Calculated properties

| Crystal | Symmetry | Method | Remark | Result | experimental value |
|---|---|---|---|---|---|
| alpha-SnSe | Pnma | PBEsol | - | K0 37 GPa | bulk modulus 31.1 GPa (alpha-SnSe, GeS type, orthorhombic Pnma, synchrotron powder XRD in DAC) |
| MgIn2S4 | Imma | HSEsol | - | cell volume per atom 21.6 Å^3/atom | MgIn2S4 (Fd-3m): volume 21.80 Å³/atom (diffraction) |
| B2 RhGa | Pm-3m | BLYP | - | cell volume per atom 14.8 Å^3/atom | volume 13.55 Å³/atom (diffraction) |
| Nb2CAs MAX phase | - | HSE06 | - | a-axis length 3.315 Å; c lattice constant 11.852 Å | a = 3.31, c = 11.9 Å (MAX phase) |
| cubic NaBrO3 | P2_13 | r2SCAN0 | - | K0 34 GPa | bulk modulus 30.8 GPa (298 K, adiabatic) |
| Li3Al2 | R-3m | HSE06 | - | a-axis length 4.433 Å; c lattice constant 14.177 Å | a = 4.482, c = 14.18 Å (powder X-ray diffraction) |
| CaB6 | Pm-3m | HSE06 | - | stiffness matrix element C33 458 GPa; stiffness matrix element C44 44.7 GPa; stiffness matrix element C66 44.7 GPa | - |
| bcc Li | - | BLYP | - | a-axis length 3.422 Å | a = 3.491 Å (bcc, 0 K) |
| NbBr5 | P-1 | revPBE | it relaxed far from the starting structure | E_form -0.92 eV atom⁻¹ | NbBr5 (monoclinic): formation enthalpy -556 kJ/mol (298 K) |
| orthorhombic ZnSb | - | PBEsol | - | stiffness matrix element C33 98.3 GPa; stiffness matrix element C44 19.8 GPa; stiffness matrix element C66 34.1 GPa | - |
| millerite (NiS) | R3m | rVV10 | - | magnetization M 0.00 μB/atom | - |
| La4FeSb2S10 | Pbcm | r2SCAN+rVV10 | - | a-axis length 15.037 Å; length of lattice vector b 7.627 Å; c lattice constant 13.276 Å | a = 15.066, b = 7.59, c = 13.341 Å (293 K, diffraction, on the paper's own axes) |